Simulation summary

ordered Cd₀.₅Hg₀.₅S₀.₅Te₀.₅ in P3m1 by PBEsol => E_f -0.25 eV/atom
IrMoO₅ in Amm2 by PBEsol => E_f -1.36 eV/atom
WVS₄ in C2/m, 2D slab, 1L by PBE+D3(BJ) => E_f -0.86 eV/atom
Sn2STe in Cm by PBE (remark: doubtful: it includes the strain energy of another functional's geometry) => E_f -0.31 eV/atom
ordered In₀.₇₅Al₀.₂₅N in Cm by LDA => E_f -0.69 eV/atom
ordered Hf₀.₅Zr₀.₅Se₂ in C2/m by PBE+D3(BJ) => E_f -1.34 eV/atom
L10 NiPt by PBE => E_f -0.10 eV/atom; vs expt.: Pt0.5Ni0.5 (alloy, Fm-3m): formation enthalpy = -9.264 kJ/mol (298 K, solid solution, from solid Pt and Ni)
ScNbRu₂Si₂ in Pmn2₁ by PET-OMat-S (machine-learned potential) => E_f -0.76 eV/atom
ordered Ge₀.₂₅Sn₀.₂₅Si₀.₅O₂ in Pmmm by PW91 (remark: doubtful: it includes the strain energy of another functional's geometry) => E_f -1.98 eV/atom
LiMgOs2O6 in R32 by PBE => E_f -1.41 eV/atom
HfZrAs4 in Pmn21 by LDA => E_f -0.90 eV/atom
La4Hf3O12 in R-3 by PBE (remark: doubtful: it includes the strain energy of another functional's geometry) => E_f -3.56 eV/atom
Sn2S3Se in R-3m by r2SCAN => E_f -0.49 eV/atom
MnNbBr6 in P-31m by rev-vdW-DF2 => E_f -1.07 eV/atom
Mg₃P₂ in P3̄m1 by SevenNet-0 (machine-learned potential) => E_f -0.64 eV/atom; vs expt.: Mg3P2 (cubic, Ia-3): formation enthalpy = -466 kJ/mol
MnNiAlSi in F-43m by MACE-MPA-0 (machine-learned potential) => E_f -0.37 eV/atom
FeB-type YNi by PET-OMat-S (machine-learned potential) => E_f -0.44 eV/atom
TiGeSi in Fdd2 by rev-vdW-DF2 (remark: doubtful: it includes the strain energy of another functional's geometry) => E_f -0.43 eV/atom
Bi3SbTe6 in Cm, sheet, 1 layer by PBE+D3(BJ) => E_f -0.11 eV/atom
rhombohedral Sb2Se3 in R-3m by PBE+D4 => E_f -0.27 eV/atom; vs expt.: Sb2Se3 (Pnma): formation enthalpy = -128 kJ/mol (at 298.15 K, by direct synthesis calorimetry)
GeP, sheet by PBEsol (remark: doubtful: it includes the strain energy of another functional's geometry) => E_f 0.03 eV/atom
ordered Hf₀.₂₅Zr₀.₇₅S₀.₅SeTe₀.₅, 2D slab by PBEsol => E_f -1.27 eV/atom
Zr₂TiSe₆ in C2/m by LDA (remark: doubtful: it includes the strain energy of another functional's geometry) => E_f -1.26 eV/atom
GaAlInP₃ in P3m1 by SevenNet-l3i5 (machine-learned potential) => E_f -0.41 eV/atom